Simulation summary

## zinc-blende GaP [F-43m], (110) surface, 3.8 Å film
WC results
EA: 3.81 eV
lab value: electron affinity = 3.74 eV ((110) face, photoemission ionisation energy less the band gap)

## magnesium orthostannate (010) [Pbam], 14.7 Å thin film
revTPSS results
EA: 3.54 eV

## BiSb<sub>3</sub>Te<sub>6</sub> [Pm], atomically thin sheet, layer count 1
PBEsol+D3(BJ) results
EA: 4.31 eV

## strontium chloride (100) [Pnnm], 13.2 Å thin film
r2SCAN meta-GGA results
EA: 2.08 eV

## GaAl<sub>5</sub>N<sub>6</sub>, (10-10)-cut slab, approximately 9 Å in thickness, {11-20}-oriented in the parent hexagonal frame, indium in place of the outermost aluminum
DFT-LDA results
EA: 4.30 eV

## RuPdGe<sub>2</sub> (100) [P2<sub>1</sub>], 4.9 Å thin film
DFT (PBEsol) results
EA: 4.51 eV

## 4H-germanium (0001), H-terminated 13.3 Å slab
LAK results
EA: 3.89 eV

## BaCu2S2 [I4/mmm], (100) surface, 5.8 Å film
DFT (PBE) results
EA: 3.48 eV